compound; symmetry; system; theory; volume [Å³ per atom]; measured
WCu; No. 123; -; PET-MAD-S 1.6 (machine-learned potential); 13.8; -
Al₂PAs; No. 160; -; DFT (PBE); 22.2; -
Hf₂TiC₃; No. 164; -; DFT (PBE); 11.8; -
TiWN₂; No. 156; -; PET-OMat-S (machine-learned potential); 12.1; -
InGa₅Se₄S₂; No. 8; +1.2% isotropic strain within the (100) plane; PBE+D3(BJ); 24.6; -
YTaO4; P21; -; SevenNet-0+D3(BJ) (machine-learned potential); 12.0; YTaO4 (P2/c): volume = 12.25 Å³/atom (diffraction)
rutile VO2; P42/mnm; +2% biaxial strain in the (001) plane; DFT (PBEsol); 9.9; unstrained VO2 (P42/mnm): volume = 9.77 Å³/atom (diffraction)
In₃AuSn; No. 8; +1.2% isotropic strain within the (001) plane; DFT (PBEsol); 24.3; -
InGa₃As₄; No. 38; +4.5% isotropic strain within the (001) plane; SevenNet-0 (machine-learned potential); 26.2; -
zinc-blende AlP; No. 216; +0.8% isotropic strain within the (111) plane; GFN1-xTB (tight binding); 21.7; -
C15 ZrNi₂; -; -; rSCAN; 13.7; volume = 13.78 Å³/atom (diffraction)
Pb₂ZnSeTe₂; No. 156; -; DFT-LDA; 27.5; -
MnNbP2; P-3m1; at 1.5 GPa; DFT (PBE); 14.3; -
PtPd₂NiSi₄; No. 6; -1.5% isotropic strain within the (001) plane; DFT (PBEsol); 13.8; -
HfZr3N4; Cmmm; -; DFT (PBEsol); 11.7; -
Ta₂NbW₂C₅; No. 166; at a pressure of 10 GPa; CHGNet 0.3.0 (machine-learned potential); 10.7; -
In₂AlN₂As; No. 156; -; PET-MAD-S 1.6 (machine-learned potential); 17.5; -
Fe₄Co₃Pt; No. 123; -1% isotropic strain within the (100) plane; EAM (force field); 11.4; -
Cs4Rb2Cr2O7; P21/c; -; PBE+U; 23.4; -
geversite (PtSb₂); -; -; DFT (PBE); 23.7; volume = 22.28 Å³/atom (diffraction)
In₆P₅As; No. 156; -; PET-OMat-S (machine-learned potential); 27.0; -
AlSb; Pa-3; -; DFT-LDA; 25.9; AlSb (F-43m): volume = 28.86 Å³/atom (diffraction)
ZrTi₃O₈; No. 3; under uniaxial strain of -1.6% in the [001] direction; rigid-ion Morse (force field); 10.9; -
NiAgAl₂; No. 160; +3% isotropic strain within the (0001) plane; MACE-MPA-0 (machine-learned potential); 15.6; -